Calculated properties

When unstrained SiC (R3m) is measured, the volume is 10.33 Å³/atom (diffraction). At the rev-vdW-DF2 level, hexagonal silicon carbide (SiC) (#187) (+3.6% biaxial strain in the (0001) plane) shows an average volume per atom of 14.7 Å3/atom.
At the hybrid DFT (HSE06) level, HfZr2TiO8 (Pm) shows a calculated band gap of 3.88 eV.
At the HSEsol level, orthorhombic TlCu$_{2}$Br$_{3}$ (#63) (on the lattice of CsCu2Br3) shows a calculated direct gap E$_{g}$,dir of 2.981 eV.
According to DFT (LDA), rhombohedral Cu$_{3}$CoN (#160) has a net magnetic moment μ of 0.00 μB/atom.
Measurements on VMn2Al (Fm-3m) find an ordered moment of 1.5 μB (for Mn, give or take 0.3, by neutron diffraction). At the DFT (LDA) level, cubic VMn$_{2}$Al (#221) (remark: doubtful) shows a near-Fermi-level density of states (DOS, window half-width ≈ 0.4 eV) of 0.835 states/eV per atom and a largest local spin magnetic moment μ$_{spin}$ of 1.193 μB.
According to DFT (LDA), tetragonal Fe$_{3}$Co$_{2}$Ni (#123) has an a-axis length of 2.810 angstrom, a unit-cell parameter c of 8.033 angstrom, a D$_{calc}$ of 9.010 g/cc, a nearest-neighbor distance averaged over all atoms of 2.391 angstrom, a distance from iron to the closest atom in its first coordination shell of 2.385 angstrom and a maximum first-shell bond length around iron of 2.810 angstrom.
According to HSE06@PBE, smithsonite (ZnCO3) (R-3c) has a calculated band gap of 5.84 eV.
At the PBE+D3(BJ) level, rhombohedral AuAlSTe (#160) shows an E$_{form}$ of -0.32 eV per atom.